Calculated properties

At the DD-r²SCANH+SOC level, K2Se (space group Pnma) shows a calculated band gap of 3.99 eV.

According to TASK, In2Ga2Se3Te (space group No. 8) (+2% isotropic strain within the (100) plane) has a calculated band gap of 1.15 eV.

At the r²SCAN level, PdZnSb2 (space group P-3m1) shows a calculated band gap of 0.00 eV.

At the r²SCANh level, Hf2SnSSe5 (space group No. 8) (+3% uniaxial deformation along [010]) shows a calculated band gap of 0.69 eV.

According to GGA-PBEsol, Ti2ZnN MAX phase has a calculated band gap of 0.00 eV.

At the MS2 level, CaMgPd2Al2 (space group P-3m1) shows a calculated band gap of 0.00 eV.

According to MVS, zinc blende cadmium selenide has a calculated band gap of 1.88 eV. In experiments on it, the band gap is 1.67 eV (zincblende).

At the HSE12s level, FeSi-type RuGe (-1% uniaxial deformation along [111]) shows a calculated band gap of 0.60 eV. Experimentally, unstrained RuGe (B20 cubic, P213) has a band gap of 0.15 eV (ceramic, electrical resistivity).

According to r²SCANh, zinc germanate (Zn2GeO4) (space group No. 74) (lattice parameters set to Zn2SiO4 values) has a calculated band gap of 2.90 eV. Experimentally, unstrained Zn2GeO4 (R-3) has a band gap of 4.68 eV.

At the LDA level, TaW3Mo2 (space group No. 35) shows a calculated band gap of 0.00 eV.

According to HSEsol, Ge2SnS2Se (space group No. 8) has a calculated band gap of 0.41 eV.

At the r²SCAN50 level, 2H-barium nickelate (space group No. 194) (+2% isotropic strain within the (0001) plane) shows a calculated band gap of 6.12 eV.

At the r²SCAN+SOC level, chalcopyrite copper gallium sulfide shows a calculated band gap of 1.24 eV. In the lab, CuGaS2 (I-42d) shows a band gap of 2.43 eV (chalcopyrite).

At the HSE level, NbMo2 (space group No. 63) shows a calculated band gap of 0.00 eV.

At the HSE level, Al3BN4 (space group No. 215) (+1% isotropic strain within the (110) plane) shows a calculated band gap of 4.51 eV.

At the DD-RSH-CAM level, powellite (calcium molybdate) (+3% isotropic strain within the (110) plane) shows a calculated band gap of 6.48 eV. Measurements on unstrained CaMoO4 (tetragonal scheelite, I41/a) find a band gap of 3.79 eV (powder, UV-vis diffuse reflectance).